First-principles data

At the WC level, Pt<sub>6</sub>InGe (No. 69) (remark: doubtful: it includes the strain energy of another functional's geometry) shows an enthalpy of formation of -0.15 eV/atom. At the HSE06 level, In<sub>3</sub>Ga<sub>4</sub>P<sub>4</sub>As<sub>3</sub> (No. 160) (remark: doubtful: the cell may not be fully relaxed) shows a calculated bandgap energy of 0.97 eV. According to r2SCAN, Sn<sub>7</sub>S<sub>2</sub>Se<sub>2</sub>Te<sub>3</sub> (No. 166) (+2.4% biaxial strain in the (0001) plane) has an average volume per atom of 29.1 Å^3/atom. At the r2SCAN level, UCoGa5 (P4/mmm) (+2% uniaxial strain along [001]) shows a density of states within about 0.2 eV of the Fermi energy of 0.511 states/eV per atom, a strain energy of 3.582 meV per atom and a uniaxial stress (tension positive) of 3.432 GPa. According to r2SCAN, GeSi<sub>5</sub> (No. 156) has an enthalpy of formation of 0.02 eV/atom. According to PBEsol+DMFT, AlFeO<sub>3</sub> (No. 167) has a largest long-lived d-shell local moment in the paramagnetic state of 4.706 Bohr magnetons and a maximum short-time (τ = 0) d-shell moment of 4.733 Bohr magnetons. Experimentally, AgBiSe2 (P-3m1) at ambient pressure has a band gap of 0.6 eV (at an unstated temperature). At the LDA level, rhombohedral silver bismuth selenide (No. 166) (at 6 GPa) shows a calculated bandgap energy of 0.00 eV. According to TM, Cr<sub>2</sub>Mn<sub>3</sub>Al (No. 123) (-0.75% biaxial strain in the (100) plane) has an average volume per atom of 11.1 Å^3/atom. At the PET-MAD-S 1.6 (machine-learned potential) level, La4Ni4Ge2AsP (Imm2) (+1.6% uniaxial strain along [010]) shows an average volume per atom of 20.5 Å^3/atom. According to r2SCAN, MgCd<sub>2</sub>Hg<sub>2</sub>Te<sub>5</sub> (No. 44) (+4.5% biaxial strain in the (001) plane) has an average volume per atom of 35.8 Å^3/atom. According to OFR2, YSc2Au3 (P4/mmm) has a density of states within about 0.2 eV of the Fermi energy of 0.658 states/eV per atom. According to PBEsol, MgGa<sub>2</sub>GeN<sub>4</sub> (No. 25) (on the lattice of MgGa2SnN4) has a calculated bandgap energy of 0.53 eV. According to HSE06+BSE, BaCaY<sub>4</sub>O<sub>8</sub> (No. 216) has a real part of the complex refractive index at 589 nm with excitonic effects of 2.007. According to PBEsol, UNi<sub>4</sub>In (No. 216) (+1.5% uniaxial strain along [110]) has an average volume per atom of 13.9 Å^3/atom. According to MACE-MPA-0+D3(BJ) (machine-learned potential), InAl<sub>3</sub>N<sub>4</sub> (No. 6) (+3% biaxial strain in the (001) plane) has an average volume per atom of 12.1 Å^3/atom. According to rev-vdW-DF2, CoTeBr (No. 156) has an average volume per atom of 23.1 Å^3/atom.